{"compound": "Ti12FeCo3", "space_group": "C2/m", "method": "PBEsol", "DOS near EF (about ±0.4 eV) [states/eV per atom]": 1.194}
{"compound": "orthorhombic PdSn", "method": "WC", "DOS near EF (about ±0.2 eV) [states/eV per atom]": 0.249}
{"compound": "C6H10Cl4N4Pt", "space_group": "P-1", "system": "at 0.5 GPa", "method": "r2SCAN+rVV10", "remark": "doubtful", "mh* (harmonic average over directions) [m0]": 3.982}
{"compound": "rock-salt indium phosphide", "method": "PBEsol", "volume per atom [Å³/atom]": 20.3, "experimental value": "InP (F-43m): volume 25.41 Å³/atom (diffraction)"}
{"compound": "trigonal GaSiO3", "space_group": "#162", "method": "PBEsol", "mh* (harmonic average over directions) [m0]": 0.575, "Voigt–Reuss–Hill shear modulus [GPa]": 74.48, "VRH Young's modulus [GPa]": 191.6, "elastic constant C11 [GPa]": 350.9, "elastic constant C12 [GPa]": 102.0}
{"compound": "tetragonal magnesium indium selenide (MgIn2Se4)", "space_group": "#82", "method": "r2SCAN+D3(BJ)", "volume per atom [Å³/atom]": 28.1}
{"compound": "Rh5Co", "space_group": "P-3m1", "system": "+0.5% biaxial strain in the (0001) plane", "method": "r²SCAN", "remark": "doubtful", "volume per atom [Å³/atom]": 13.5}
{"compound": "Sn6CSe2", "space_group": "C2/m", "method": "r²SCAN", "volume per atom [Å³/atom]": 25.1}